Formula & Symmetry & Functional & Work function φ [eV] & experimental value \\
\hline
MnP-type iridium monosilicide(001) & Pnma, #62 & r2SCAN & 4.83 & IrSi (Pnma): work function 5.08 eV (photoemission in UHV) \\